1. MoWC (No. 31): PW91 (remark: doubtful: it includes the strain energy of another functional's geometry) formation energy from the elements -0.1 eV/atom
2. Sr2ZnN2 (No. 139): PET-OMat-S (machine-learned potential) atomic volume 19 A^3/atom; vs lab value: volume 19.24 Å³/atom (diffraction)